DFT results

barium ruthenium platinum oxide BaRuPtO6 in P-31m | TM (remark: doubtful: it includes the strain energy of another functional's geometry) | relative energy E_rel (reference: P312 ordering): 18.06 meV per atom
Ga2BN3 in Imm2 | BLYP | orientationally averaged effective hole mass (harmonic average): 0.502 m_e
Ga7As3Sb4 in R3 | HSEsol | computed min. direct gap: 0.823 eV
cubic trivanadium silicide, +0.75% uniaxial strain along [111] | PBEsol | volume: 12.6 Å3/atom [expt.: unstrained V3Si (Pm-3n): volume 13.24 Å³/atom (diffraction)]
AgSb2Se4 in R-3m | MACE-MPA-0 (machine-learned potential) (remark: doubtful: it includes the strain energy of another functional's geometry) | ΔEf: -0.20 eV atom⁻¹
lanthanum tantalum silicide LaTa2Si2 in I4/mmm | rMS-RPBEl | volume: 19.8 Å3/atom
monoclinic aluminium niobate, -0.8% uniaxial strain along [010] | r2SCAN | volume: 11.7 Å3/atom
Fe4Zr5Si3 in C2 | MACE-MPA-0 (machine-learned potential) (remark: without LO-TO splitting) | top zone-centre optical mode: 375 cm⁻¹
Cs6BiSbS6 in R3m | HSE06 | computed min. direct gap: 3.066 eV | median optical excitation energy: 6.914 eV
titanium tantalum carbide Ti4TaC5 in I4/m | HSE06 | volume: 10.2 Å3/atom
ruthenium zirconium tantalum nitride RuZrTaN2 in R3m | PET-OMat-S (machine-learned potential) | ΔEf: -0.81 eV atom⁻¹
C8H12N4 in P-1, at 0.5 GPa | r2SCAN+D3(BJ) | lattice constant a: 5.175 Å | b lattice parameter: 5.971 Å | lattice constant c: 7.285 Å | crystal density: 1.281 g cm⁻³ | average distance from each atom to its closest neighbor: 1.142 Å | minimum first-shell distance around C: 1.087 Å [expt.: C8H12N4 (P-1): a = 5.422, b = 6.157, c = 7.628 Å (183 K, X-ray diffraction, on the paper's own axes)]
zirconium ruthenium iron germanide ZrRuFeGe in F-43m | WC (remark: doubtful: the gap is so narrow that the bands may be crossed or inverted) | computed min. direct gap: 0.082 eV
InAlS2Se in Cmc2_1, -1.5% biaxial strain in the (010) plane | HSE06+D3 | volume: 23.2 Å3/atom
Y3LuSc2O9 in P3m1 | PBEsol | effective mass of electrons: 1.59 m_e
barium palladium oxide BaPdO3 in P6_3/mmc | PBEsol | volume: 14.5 Å3/atom
intermetallic AuAg4Zn4 in I4/mmm | HSE06 | computed VBM–CBM gap: 0.00 eV
ZnPb3Se2Te2 in Cmmm | MACE-MPA-0 (machine-learned potential) | ΔEf: -0.42 eV atom⁻¹
intermetallic TiNiAgAl in F-43m | r2SCAN | lattice constant a: 6.120 Å | crystal density: 6.995 g cm⁻³ | average distance from each atom to its closest neighbor: 2.650 Å
Hf3ZrC3N in Amm2 | BEEF-vdW | volume: 12.5 Å3/atom
intermetallic YAg2Ga2 in I4/mmm | LDA | mean density of states in a window of roughly ±0.2 eV centred on EF: 0.540 states/eV per atom
MgPbSe2 in P4/mmm | SevenNet-0 (machine-learned potential) | elastic stiffness c44: 21.75 GPa | Hill-averaged Poisson ratio: 0.288 | polycrystalline longitudinal sound velocity: 3.982 km/s | aggregate shear-wave velocity VS: 2.172 km/s | elastic-constant Debye temperature TD: 243.5 K
ordered GeS0.25Te0.75 in R3m, +1% biaxial strain in the (0001) plane | r2SCAN | E_strain: 1.091 meV per atom | average in-plane normal stress (+ tensile, − compressive): 0.669 GPa
BiAs7Se12 in Pm | rVV10 | ΔEf: -0.11 eV atom⁻¹